DFT results

crystal; symmetry; case; measured; theory; remark; result
L12 Zr3Al; -; -; -; SCAN; -; formation energy from the elements -0.31 eV per atom
antifluorite Li2S; Fm-3m; -; formation enthalpy = -445.6 kJ/mol; SCAN; -; formation energy from the elements -1.53 eV per atom
CaMn2O4; Pbcm; -; ordered moment = 3.6 μB (orthorhombic, for Mn, 4.2 K); PBE+U; -; m_spin(Mn) 3.35 μB
platinum; No. 225; -; a = 3.923 Å (cubic, 300 K); vdW-DF2; -; lattice parameter a 4.113 Å
spodumene (LiAlSi2O6); -; -; volume = 9.72 Å³/atom (diffraction); RPBE; -; volume 10.4 A^3/atom
molybdenum tribromide; No. 59; -; -; HSE06; in its own antiferromagnetic order; net magnetic moment μ 0.00 Bohr magnetons per atom
olivine lithium manganese phosphate; -; -; a = 10.46, b = 6.1, c = 4.744 Å (diffraction, on the paper's own axes); revPBE+D3; D3 may have made this false; "lattice parameter a 10.367 Å; cell length b 6.086 Å; c-axis length 4.721 Å"
colquiriite-type LiSAF; -; -; -; r2SCANh; -; bulk modulus B0 67 GPa
monoclinic molybdenum dioxide; -; -; -; LDA; -; m_spin(Mo) 0.00 μB
wadeite-type potassium tetrasilicate; -; -; volume = 12.00 Å³/atom (diffraction); rVV10; -; volume 12.3 A^3/atom
double perovskite strontium aluminum niobate; -; -; -; B3LYP; -; calculated smallest direct gap 4.87 eV
perovskite potassium zinc fluoride; No. 221; single point on the r2SCAN geometry; refractive index = 1.53 (at 589 nm); r2SCAN with independent particles and r2SCAN's gap, at 589 nm; -; "real part of the refractive index 1.53; Δn 0.000"